DFT results

marshite (copper monoiodide) | GGA-PBEsol | atomic volume 26.1 Å3/atom [experimental value: volume 27.74 Å³/atom (diffraction)]
CsNaF2 (space group R-3m), (11-20) surface, 3.8 Å film | GGA-PBEsol | surface formation energy 0.19 J m⁻²